First-principles data

According to hybrid DFT (HSE06), ordered PdIrSi₀.₇₅Ge₀.₂₅ (space group I4mm, no. 107) has a DOS within ~0.4 eV of EF of 0.336 states/eV per atom.
At the hybrid DFT (HSE06) level, Mg3CdSn2S6 (space group P4mm) (remark: doubtful: it includes the strain energy of another functional's geometry) shows a formation energy of -0.7 eV per atom.
According to PBEsol+DMFT, CuPd₅ (space group R32, no. 155) has a largest screened d-shell local moment in the paramagnetic phase of 0.125 Bohr magnetons, a largest instantaneous d-electron local moment of 0.701 Bohr magnetons and a quasiparticle mass enhancement factor m*/mb of 1.207.
At the DFT-PBEsol level, LiBi₂NbO₆ (space group R3, no. 146) (R3 ordered phase, 40% dissimilar pairs) (remark: doubtful: a label or description may not fit the structure that was computed) shows a crystal density of 7.273 g/cm³, an average nearest-neighbor distance ⟨dNN⟩ of 2.073 Å, a cell parameter a of 5.770 Å and a lattice constant c of 29.16 Å.
At the DFT-PBEsol level, Fe₅Ni₂ (space group C2/m, no. 12) shows a DOS within ~0.2 eV of EF of 1.020 states/eV per atom, a spin polarization around the Fermi energy of -34.39 % and a max. atomic spin moment ms of 2.559 Bohr magnetons.
At the DD-r2SCANH level, Al6MoO12 (space group R-3) shows a calculated smallest direct gap of 4.476 eV.
According to MACE-MPA-0 (machine-learned potential), Co₂PtMn (space group Pmmm, no. 47) has a mean atomic volume of 13 Å³/atom.
At the DFT (r2SCAN) level, MnFe5Pd2 (space group Pmmm) (-1% biaxial strain in the (001) plane) shows a magnetic moment per atom of 2.4 μ_B/atom.
At the SevenNet-l3i5 (machine-learned potential) level, PuAsTe (space group P4/nmm) (remark: doubtful: it relaxed to a cell whose proportions differ from the given one's by over 8%) shows an elastic modulus C44 of 19.32 GPa, a polycrystalline Poisson's ratio ν (Hill average) of 0.315, a polycrystalline longitudinal sound velocity of 3.397 km/s, a transverse sound velocity vt of the polycrystalline aggregate of 1.764 km/s and a Debye temperature from elastic wave velocities of 197.2 K.
At the HSE12s level, PtSn₄ (space group Ccce, no. 68) (shear strain of +1.5% between the [010] and [001] directions) shows a calculated E_gap of 0.0 eV. Experiment gives unstrained PtSn4 (orthorhombic PtSn4 type, Ccce) a band gap of 0 eV (metallic, no gap).
According to MACE-MPA-0 (machine-learned potential), Ga2AlN3 (space group Cm) (Cm order with 39% unlike pairs) has a mean atomic volume of 11 Å³/atom.
At the CHGNet 0.3.0 (machine-learned potential) level, D022 Ni₃Al shows a VRH shear modulus G of 40.63 GPa, an isotropic Young's modulus in the Voigt–Reuss–Hill (VRH) scheme of 113.3 GPa, an elastic modulus C11 of 204.1 GPa, an elastic modulus C12 of 162.6 GPa, an elastic modulus C13 of 167.8 GPa and an elastic modulus C33 of 203.2 GPa. Experimentally, Ni3Al (L1_2, Pm-3m) has a shear modulus of 77.8 GPa. Experimentally, Ni3Al (cubic L12, Pm-3m) has a Young's modulus of 203.1 GPa (ceramic, 300 K).
At the r2SCAN+D3(BJ) level, NiS₂ (space group P6₃mc, no. 186) (-3.6% uniaxial deformation along [11-20]) shows a DOS within ~0.2 eV of EF of 0.297 states/eV per atom, a strain-induced change in total energy of 11.28 meV atom⁻¹ and a uniaxial tensile stress (negative in compression) of -6.222 GPa.
According to HISS, Sr₄IrAg₃ (space group R-3m, no. 166) has a compression modulus of 34 GPa.
At the MACE-MPA-0 (machine-learned potential) level, BaAgNiAl₅ (space group C2, no. 5) shows a mean atomic volume of 20 Å³/atom.
At the MN12-SX level, Al₂SeSCl₂ (space group Pm, no. 6) (+2.4% uniaxial deformation along [010]) shows a strong-absorption onset (α = 10 μm⁻¹) of 5.581 eV, a 589 nm reflectivity of 10.91 %, a refractive index at a wavelength of 589 nm of 1.986, an extinction coefficient k at 589 nm of 0.000, a refractive index at a wavelength of 193 nm of 2.887 and an extinction coefficient k at 193 nm of 0.503.